Simulation summary

According to r2SCAN meta-GGA, ZrRhPdAg intermetallic [Pmmm] (on the lattice of ZrRhPdCu) has a mean distance to the nearest neighbour of 2.692 Å and a mean distance from the Ag site to its 12 nearest neighbours of 2.781 Å.
At the HSE06 hybrid DFT level, Ga₅PAs₃Sb [Imm2] shows a formation energy of -0.40 eV/atom.
At the MACE-MPA-0+D3(BJ) (machine-learned potential) level, As₄SO₇ [P1̄] (remark: without LO-TO splitting) shows a highest zone-center phonon frequency of 920 cm-1.
According to PET-MAD-S 1.6 (machine-learned potential), CsTaF3 [P63/mmc] has a bulk modulus of 37 GPa.
At the DFT (PBEsol) level, La4CoAg2 [C2/m] (at 4 GPa) shows a volume of 23.8 Å³/atom.
According to r2SCAN meta-GGA, Mg2ZrSnN4 [P2/m] has a volume of 11.3 Å³/atom.
At the rev-vdW-DF2 level, the manganese osmium selenide MnOsSe₂ [P4̄m2] shows a density of states within about 0.2 eV of the Fermi level of 0.613 states/eV per atom, a mean Fermi velocity of 3.111 10⁵ m/s, a spin polarisation near the Fermi level of -12.60 %, a largest spin moment on one atom of 2.406 μB, a magnetocrystalline anisotropy (positive for an easy axis) of -0.813 meV/atom and a magnetocrystalline anisotropy per volume (positive for an easy axis) of -6.550 MJ/m³.
According to HSE06 hybrid DFT, the bismuth oxide BiO₂ [C2/c] (-3% biaxial strain in the (100) plane) has a calculated band gap of 2.66 eV. Experimentally, unstrained BiO2 (monoclinic, C2/c) has an optical gap of 2.0 eV (powder, UV-Vis diffuse reflectance).
According to SevenNet-l3i5 (machine-learned potential), the calcium yttrium selenide CaYSe₂ [R3̄m] has a lowest optical phonon at the zone centre (negative if imaginary) of 119.5 cm⁻¹.
According to r2SCAN meta-GGA, the copper selenide Cu₃Se₂ [R32] (+1.2% biaxial strain in the (0001) plane) has a volume of 16.9 Å³/atom. In the lab, unstrained Cu3Se2 (P-421m) shows a volume of 17.54 Å³/atom (diffraction).
At the r2SCAN meta-GGA level, CsFr₃BrCl₃ [Amm2] (remark: doubtful) shows a hole mass (harmonic mean over directions) of 1.894 m_e.
According to DFT (PBEsol), InGa3N3Sb [P3m1] has a formation energy of -0.13 eV/atom.
According to rVV10, C₁₄N₂H₆SeS [P1] (at 4.5 GPa) has a volume of 9.5 Å³/atom.
According to r²SCAN+SOC, antiperovskite SnBa₃O (+3% biaxial strain in the (001) plane, other dimensions held) has an energy relative to the unstrained cell of 16.46 meV/atom and a mean in-plane stress, positive in tension of 2.493 GPa.
At the DFT (PBEsol) level, MoZr₂Ge₂Si₄ [C2] (at 6 GPa) shows a volume of 15.1 Å³/atom.
At the B3PW91 level, Mg₅TeSe₄ [Immm] (+2% biaxial strain in the (100) plane, other dimensions held) shows a calculated smallest direct gap of 1.968 eV.
According to DFT (PBEsol), W₄Ru₂CoCu intermetallic [Amm2] (-2% uniaxial strain along [001]) has a calculated band gap of 0.00 eV.
According to r2SCAN meta-GGA, the yttrium copper sulfide Y₂Cu₂S₅ [P4₂/m] (remark: without LO-TO splitting) has a highest zone-center phonon frequency of 336 cm-1.
At the HSE06 hybrid DFT level, Sr₂AgLiTe₂F₂ [P4̄m2] shows a calculated smallest direct gap of 2.806 eV.
At the MACE-MPA-0 (machine-learned potential) level, Tl₄HgP₄Te [R3m] (remark: without LO-TO splitting) shows a highest zone-center phonon frequency of 288 cm-1.
At the r2SCAN meta-GGA level, InBi intermetallic [P4₂/mnm] shows a density of 6.603 g/cm³, a mean distance to the nearest neighbour of 2.913 Å, a lattice constant a of 8.244 Å, a lattice constant c of 4.793 Å and a mean distance from the Bi site to its 4 nearest neighbours of 2.932 Å.
According to r2SCAN meta-GGA, TaFeCo₄ intermetallic [F4̄3m] (on the lattice of HfFeCo4) has a net magnetic moment of 1.48 μB/atom.
At the HSE06 hybrid DFT level, C12H20CoN2O12 [C2/m] shows a calculated band gap of 3.23 eV.
At the TPSS level, face-centered cubic Rh (-1% biaxial strain in the (110) plane) shows a calculated band gap of 0.00 eV. As measured, unstrained Rh (Fm-3m) has a band gap of 0 eV (a metal, no gap).
At the B1WC level, SiGe₃N₄O₂ [P1] (+4.5% biaxial strain in the (001) plane, other dimensions held) shows a calculated smallest direct gap of 3.910 eV.
At the r2SCAN meta-GGA level, MnGe [P6/mmm] (no spin) shows a volume of 14.1 Å³/atom.
At the PET-OMat-S (machine-learned potential) level, Fe4CoGa5 [P4/mmm] shows a lowest optical phonon at the zone centre (negative if imaginary) of 74.95 cm⁻¹.
At the DFT (PBEsol) level, Cr₃Fe₂Co₂ intermetallic [Cm] shows a density of 8.469 g/cm³, a mean distance to the nearest neighbour of 2.377 Å, a lattice constant a of 16.22 Å, a lattice constant b of 3.918 Å, a lattice constant c of 2.396 Å and a β of the conventional cell of 96.92 °.
At the MS2 level, TaCoNiGa intermetallic [F4̄3m] (remark: doubtful: a missing or small moment may come from starting with too little spin, or none) shows a volume of 12.8 Å³/atom.
At the TASK level, a freestanding sheet of tungsten molybdenum oxide WMoO₆ (+0.8% biaxial strain in its plane) (remark: doubtful) shows an ionization energy of 8.70 eV.
At the r²SCAN+rVV10 level, Zr₂STe₃ [Pm] shows a volume of 29.5 Å³/atom.
According to DFT-LDA, Ta₇Cu₆ intermetallic [R3̄m] has a density of states within about 0.4 eV of the Fermi level of 0.780 states/eV per atom.